| compound | symmetry | system | theory | calculated band gap [eV] | measured |
|---|---|---|---|---|---|
| IrNi₃Ge₂Si₂ | No. 6 | - | RPBE | 0.00 | - |
| layered perovskite KLaTiO₄ | - | at 7.5 GPa | DFT-LDA | 2.53 | KLaTiO4 (P4/nmm) at ambient pressure: band gap 4.09 eV (powder) |
| CoCrO4 | Pnma | - | DFT (PBEsol) | 0.00 | - |
| SrCaCd4P4 | C2/m | - | DFT (PBEsol) | 0.81 | - |
| SnWO₅ | No. 26 | -2% uniaxial strain along [001] | HSE06@PBE | 3.34 | - |
| MgZnO₂ | No. 25 | - | HSE06@PBE | 3.34 | MgZnO2 (alloy, P63mc): band gap 4.5 eV (film) |
| WSi₃C₄ | No. 156 | - | GFN1-xTB (tight binding) | 0.00 | - |
| Si₃C₅ | No. 215 | -0.75% biaxial strain in the (001) plane | GFN1-xTB (tight binding) | 1.92 | - |
| SiGe₁₅ | No. 156 | +2% biaxial strain in the (0001) plane, other dimensions held | WC | 0.00 | - |
| A15 Mo₃Ga | - | +0.75% biaxial strain in the (001) plane | PW91 | 0.00 | unstrained Mo3Ga (Pm-3n): band gap 0 eV (a metal, no gap) |
| Se (selenium) | No. 221 | - | PBE+D4+SOC | 0.00 | Se (P3121): band gap 1.79 eV |
| ZnO (zinc oxide) | - | +5.4% shear strain between [0001] and [11-20] | GW (G0W0@PBE) | 1.58 | unstrained ZnO (wurtzite, P63mc): band gap 3.37 eV |